DFT results

- hexagonal FeNi (P-6m2, no. 187): PBE computed band gap 0.00 eV
- monoclinic AlInN4Sc2 (P2/m, no. 10), (010) biaxial strain, ε = -3%: PET-OMAD-S (machine-learned potential) strain-induced change in total energy 28.12 meV per atom, mean in-plane stress (negative in compression) -14.53 GPa
- AlSe (aluminum monoselenide), two-dimensional crystal, +1.5% uniaxial strain along the shortest lattice vector, other dimensions fixed: r²SCAN computed Eg^dir 2.833 eV
- cubic InLi2Pd (F-43m, no. 216), +2% strain along the [111] axis, no transverse cell relaxation: PBE Fermi-level density of states 0.389 states/eV per atom, ⟨vF⟩ 8.590 10⁵ m/s, strain-induced change in total energy 1.832 meV per atom, stress along the uniaxial loading direction (positive for tension) 2.051 GPa
- tetragonal GaLa2O6Ti (P4/mmm, no. 123), at 20 gigapascals: PBEsol atomic volume 10.8 Å³ per atom
- Re3Mn3In2C2 (P-4m2): PET-OMat-S (machine-learned potential) (remark: not the ground state; without LO-TO splitting) top zone-centre optical mode 681 1/cm
- ZnInAlO4 (Imma): PBEsol atomic volume 11.1 Å³ per atom
- orthorhombic AgMo (Cmmm, no. 65): LAK (remark: doubtful) ⟨vF⟩ 5.273 10⁵ m/s
- WP (P63/mmc): PET-OMat-S (machine-learned potential) atomic volume 14.6 Å³ per atom; vs measured: WP (Pnma): volume = 14.39 Å³/atom (diffraction)
- InBAsP (Pmn21): r2SCAN+D3(BJ) hole effective mass (harmonic mean over directions) 0.217 mₑ
- beta-indium monoselenide: r2SCAN+rVV10 computed Eg^dir 0.765 eV; vs measured: band gap = 1.34 eV (as the energy of the lowest free exciton, at 17 K, by optical absorption, on a single crystal)
- BiTe (F-43m): PBE+D3 computed band gap 0.00 eV